Simulation summary

r²SCAN run on orthorhombic La2LuAl3O9 (Cmmm), at 1.5 GPa finished: lattice parameter along the a axis = 5.287 Å, b lattice parameter = 15.83 Å, unit-cell edge length c = 3.733 Å, theoretical density = 7.205 g/cm3, avg. NN distance rNN = 2.010 Å, shortest bond length from Al to its first coordination sphere = 1.856 Å
PET-OMAD-S (machine-learned potential) run on hexagonal K5SCl3 (P-62m) finished: volume per atom = 41.6 A^3/atom
r2SCAN+D3(BJ) run on orthorhombic W2TiMoSe8 (Pmm2) finished: lattice parameter along the a axis = 3.329 Å, b lattice parameter = 12.89 Å, unit-cell edge length c = 5.814 Å, theoretical density = 7.607 g/cm3, avg. NN distance rNN = 2.529 Å, shortest bond length from W to its first coordination sphere = 2.523 Å
GGA-PBEsol run on cubic CoNi2 (Fm-3m) finished: E_f = 0.56 eV atom⁻¹
GGA-PBEsol run on ScInN2 (R-3m), +0.75% biaxial strain in the (0001) plane (remark: without LO-TO splitting) finished: ω_max(Γ) = 571 cm^-1
GGA-PBEsol run on monoclinic AgGaSeTe (Cm), -0.8% uniaxial strain along [001] finished: volume per atom = 22.0 A^3/atom
r²SCAN run on HfMoTe4, sheet, on the lattice of TiMoTe4 finished: calculated bandgap = 0.00 eV
HSE06@PBE run on monoclinic ordered InSe0.25S0.75 (Pm) finished: calculated direct band gap = 2.104 eV
GGA-PBE run on LiZnPO4 (I-4), -2% uniaxial strain along [001] finished: conduction-band effective mass = 0.54 m0
GGA-PBE run on cubic barium chloride (Fm-3m), -0.75% uniaxial strain along [001] finished: static dielectric constant = 8.3 [experiment: unstrained BaCl2 (Pnma): static permittivity 11 (anhydrous)]
HSE06@PBE run on hexagonal MgIn2GeO6 (P-6m2), at 6 GPa finished: calculated bandgap = 1.65 eV
MACE-MPA-0 (machine-learned potential) run on W12Pt2AgAl (P2/m) finished: volume per atom = 15.7 A^3/atom
r²SCAN run on hexagonal NbPbS2 (P63/mmc) (remark: doubtful) finished: N(E) within ~0.2 eV of EF = 0.357 states/eV per atom
SCAN run on hexagonal Pt6GeSi2 (P-62m) (remark: doubtful: it includes the strain energy of another functional's geometry) finished: E_f = -0.59 eV atom⁻¹
GGA-PBE run on orthorhombic V3Cr3Ga2 (Pmm2), +1.12% shear strain between [001] and [010] finished: calculated bandgap = 0.00 eV
PET-OMat-S (machine-learned potential) run on Si7C6Ge (Imm2), +0.8% uniaxial strain along [001] finished: strain-induced change in total energy = 0.556 meV per atom, σ (uniaxial, tension positive) = 2.021 GPa
r²SCAN run on monoclinic YInN2 (P21/m) finished: volume per atom = 13.7 A^3/atom
DFT-LDA run on monoclinic SnGeSi2O8 (Pm), -2% biaxial strain in the (010) plane finished: strain-induced change in total energy = 10.88 meV per atom, average in-plane normal stress (+ tensile, − compressive) = -10.07 GPa
PET-OMat-S (machine-learned potential) run on trigonal ScGaAl2N4 (P3m1) finished: isotropic shear modulus μ (Hill approximation) = 77.81 GPa, Hill-averaged Young's modulus = 201.6 GPa, elastic stiffness coefficient c11 = 295.3 GPa, elastic stiffness coefficient c12 = 114.1 GPa, elastic stiffness coefficient c13 = 91.24 GPa, elastic stiffness coefficient c33 = 292.4 GPa
PBE+U run on tetragonal HCrO2 (I4/m) finished: largest atomic spin magnetic moment = 2.904 μB
rVV10 run on trigonal WMoSTe3 (P3m1), +2.4% uniaxial strain along [1-100] finished: lattice parameter along the a axis = 3.558 Å, unit-cell edge length c = 13.70 Å, theoretical density = 7.794 g/cm3, avg. NN distance rNN = 2.667 Å, shortest bond length from Te to its first coordination sphere = 2.750 Å, largest Te–ligand distance in the first coordination shell = 2.786 Å
SevenNet-l3i5 (machine-learned potential) run on trigonal CdMnS2 (P-3m1) (remark: not the ground state; without LO-TO splitting) finished: ω_max(Γ) = 242 cm^-1
r²SCAN run on trigonal ordered ZnS0.75Se0.25 (P3m1) finished: calculated bandgap = 2.24 eV
WC run on trigonal In2CO (P3m1) finished: N(E) within ~0.2 eV of EF = 0.191 states/eV per atom, mean carrier speed at the Fermi energy = 4.269 10⁵ m/s
DFT-LDA run on trigonal Ge2Ga2Te5 (P-3m1) (remark: doubtful: it includes the strain energy of another functional's geometry) finished: E_f = -0.11 eV atom⁻¹
GGA-PBE run on monoclinic ordered Ta0.25Nb0.75P (Pm) (remark: without LO-TO splitting) finished: ω_max(Γ) = 424 cm^-1
GW (G0W0@PBE) run on trigonal ordered Mg0.5Zn0.5O (P3m1), +2% biaxial strain in the (0001) plane finished: calculated bandgap = 3.51 eV [experiment: Mg0.5Zn0.5O (alloy, P63mc): band gap 4.5 eV (film)]
HSE run on orthorhombic SnSi2O6 (C222) finished: calculated direct band gap = 4.943 eV
r²SCAN run on K3NaCu4Mo4N8 (I-4m2) finished: N(E) within ~0.4 eV of EF = 0.515 states/eV per atom
MACE-MPA-0+D3(BJ) (machine-learned potential) run on tetragonal K2HgTiTe4 (I-42m), -4.5% biaxial strain in the (001) plane finished: volume per atom = 31.0 A^3/atom
r2SCAN+rVV10 run on tetragonal K2NiCl4 (P4/mmm) finished: volume per atom = 27.5 A^3/atom
r²SCAN run on tetragonal ZrSiO4 (zirconium silicate) (P-421m), at 2.5 GPa finished: volume per atom = 10.1 A^3/atom [experiment: ZrSiO4 (I41/amd) at ambient pressure: volume 10.94 Å³/atom (diffraction)]